Computed values

r²SCAN predicts that N1 Rh1 Ru1 Y4 Zr1 (space group #9) has a D_calc of 6.45 g cm⁻³, an E_hull (compound itself excluded from the hull) of 83 meV atom⁻¹, a cohesive energy per atom of 5.68 eV/atom and a D(EF) of 0.71 per eV per atom.

strained cells' stresses (r2SCAN) gives Li3 Nb1 P4 Sr2 (space group #164) (temperature: 900, bands: hse06, carriers: holes, doping: 19) an AMSET input longitudinal modulus of 91 GPa.

r²SCAN predicts that Cu3 S2 Se1 (space group #36) has a total magnetic moment per atom of 0.00 μB per atom.

r²SCAN gives Ag4 Lu1 (space group #87) a mean atomic volume of 18.6 Å³ per atom. Experiment gives it a volume of 18.50 Å³/atom (diffraction).

r2SCAN+rVV10 predicts that the (310) Al2 In1 Sb3 surface (space group #36) has a surface energy γ of 0.60 J/m^2.

HSE predicts that Si1 Te2 (space group #72) has an E_f of -0.11 eV/atom.

r²SCAN predicts that Cs1 Hg1 Sb1 Te3 (space group #61) has a κ_lat along the a axis at 300 K from the phonon Boltzmann equation in r2SCAN of 0.21 W m-1 K-1, a phonon thermal conductivity along b at 300 K from r²SCAN Boltzmann transport calculations of 0.42 W m-1 K-1, a κL along c at 300 K (r2SCAN-BTE) of 0.38 W m-1 K-1, a mean free path above which phonons carry half of the heat at 300 K (Boltzmann transport, r²SCAN) of 11.6 nm, a directionally averaged lattice thermal conductivity κl at 300 K for a monoisotopic composition (Peierls–Boltzmann equation, r2SCAN) of 0.34 W m-1 K-1 and a Γ_4ph/Γ_total of heat-carrying phonons at 300 K (r2SCAN, BTE) of 13.0 %.

the Boltzmann equation for a metal (r2SCAN, scaled by Ziman's formula, with PBEsol's spin-orbit correction) gives Sn1 Zr2 (space group #140) (spin-orbit: if heavy) an electrical resistivity due to phonon scattering at 77 K in the Ziman approximation, using r2SCAN with any correction for spin-orbit interaction of 5.25 μΩ cm.

a calculation of effective masses (r2SCAN on HSE06's structure, without spin-orbit coupling) predicts that LiZnGaO3 (space group C222) has an electron DOS mass of 0.33 m_e, a density of states effective mass of holes mdh of 2.68 m_e, a mean hole effective mass mh* of 2.36 m_e, a closest approach in energy of the next band to the lowest conduction band in the vicinity of the CBM of 3.42 eV, a minimum directional electron effective mass of 0.33 m_e and an electron effective mass in the heaviest direction of 0.36 m_e.

r2SCAN+rVV10 gives Au21 Pt4 Sb4 Sc25 Sn21 (space group #160) a modulus of rigidity of 53 GPa and an elastic modulus (E) of 136 GPa.

r²SCAN gives Mg1 Ni1 O6 Pr2 (space group #159) a modulus of rigidity of 73 GPa and an elastic modulus (E) of 177 GPa.

r2SCAN+U gives Cu1 Mn2 N5 P2 (space group #36) a B0 of 175 GPa.

r²SCAN gives the (100) Ba2 Li2 O12 S3 surface (space group #198) (remark: perhaps lowered by a distortion) a surface energy γ of 0.44 J/m^2.

r2SCAN+rVV10 gives Bi1 O16 Sb7 Zn4 (space group #1) an E_f of -1.46 eV/atom.

G0W0 with the Bethe-Salpeter equation (from r2SCAN) gives As4 O6 S6 (space group #166) an energy of the lowest-lying direct excitonic state at the G₀W₀+BSE level of 3.01 eV and a calculated exciton binding energy included in the optical gap of 1.23 eV.

r2SCAN, of the electrons alone, at long wavelengths predicts that K3 S3 Se1 Ta1 (space group #160) has an optical birefringence of 0.004 and a refraction index of 1.949.

r2SCAN, intrinsic part, bands filled at 300 K gives A15 Nb3Bi an intrinsic spin Hall conductivity calculated with r²SCAN of -793 ħ/e S/cm and a r2SCAN spin Hall conductivity with spin polarization parallel to the spin current of 0 ħ/e S/cm.

r²SCAN gives IrSi2 (space group Fm-3m) a total magnetic moment per atom of 0.00 μB per atom.

strained cells' stresses (r2SCAN) gives Bi2 Mo1 O6 (space group #29) (temperature: 900, bands: hse06, carriers: electrons, doping: 19) an AMSET input longitudinal modulus of 107 GPa.

r2SCAN, quasi-harmonic to first order predicts that Al2 Mg1 O4 (space group #148) has a mean linear thermal expansion coefficient at 300 K from r2SCAN of 1.1 10⁻⁶/K, a mean αL (r²SCAN, 300–1000 K) of 2.8 10⁻⁶/K, an average Grüneisen parameter at 300 K (r2SCAN) of 0.19 and a r2SCAN thermal pressure coefficient at 300 K of 0.43 MPa/K. Measurements on Al2 Mg1 O4 (Fd-3m) find a linear thermal expansion coefficient of 7.45 10⁻⁶/K and a Grüneisen parameter of 1.4 (thermodynamic gamma).

Boltzmann equation in r2SCAN predicts that Au2 Cu1 Ta1 Te4 (space group #144) has a fractional contribution of intermode tunnelling to κph at T = 300 K from the phonon Boltzmann equation in r2SCAN of 3.59 %, an anisotropy factor κ_lat(max)/κ_lat(min) at T = 300 K from the BTE with the r2SCAN meta-GGA of 1.01, a κ_lat along the lowest-conductivity axis (T = 300 K, BTE, r²SCAN) of 1.56 W m-1 K-1, a mean phonon Γ/ω at 300 K (r2SCAN BTE) of 2.58 % and a κl,avg (300 K, phonon BTE, r2SCAN) of 1.56 W m-1 K-1.

GGA-PBEsol gives Cs2 K3 O1 (space group #71) a B0 of 5 GPa.

r2SCAN with independent particles and HSE06's gap predicts that C1 Si1 (space group #180) (gap: HSE06, wavelength: 589, thickness: 500) has a polarization anisotropy of the absorption onset of 0.19 eV, an α at λ = 589 nm of 0.00 per μm, a theoretical maximum solar cell efficiency for a film 500 nm thick of 0.0 % and an ε∞ (IPA) of 9.17. In experiments on C1 Si1 (α), the electronic permittivity is 6.7 (from n squared).

r2SCAN+rVV10 predicts that ordered Mg3As1.5P0.5 (space group #206) has a D_calc of 2.91 g cm⁻³, an E_hull (compound itself excluded from the hull) of 3 meV atom⁻¹ and a cohesive energy per atom of 3.15 eV/atom.

r²SCAN gives arsenopyrite-type FeAsSe a total magnetic moment per atom of 0.00 μB per atom.

r²SCAN gives the (110) surface of ZnHf2Zr3Ta2O16 (space group P1) (remark: perhaps lowered by a distortion) a surface energy γ of 1.44 J/m^2.

r2SCAN+rVV10 gives O4 Se1 Zn1 (space group #82) a total magnetic moment per atom of 0.00 μB per atom.

r²SCAN predicts that B6 Mo1 Re2 (space group #194) has a total magnetic moment per atom of 0.00 μB per atom.

r²SCAN gives the (310) surface of Sc3C4 (space group Immm) an electron work function of 2.73 eV.

r2SCANh predicts that AgCuHgZnBr6 (space group C2) has a calculated band gap of 1.95 eV.

a learned potential, on a structure that the potential relaxed and DFT didn't gives Cu1 Ir2 Ni2 (space group #12) a V_MLIP (MLIP-relaxed geometry, not DFT-relaxed) of 12.25 Å³ per atom, a formation energy from a machine-learning potential on its own relaxed structure without DFT relaxation of 0.049 eV/atom and a ML-potential decomposition energy (negative if stable, structure relaxed by the potential and not by DFT) of 89 meV atom⁻¹.

r2SCAN+rVV10 predicts that OsAsSe (space group P21/c) has a mean atomic volume of 17.8 Å³ per atom.